Calculated properties

Task: estimate the r²SCAN+rVV10 result for simple cubic elemental antimony.
Answer: cell volume per atom 29 Å³/atom
Experimentally, it has a volume of 31.55 Å³/atom (diffraction).

Q: What does DFT-PBEsol give for an atomically thin sheet of HfSnSe₄?
A: The lowest ω_opt(Γ) (< 0 if imaginary) is 31.87 1/cm.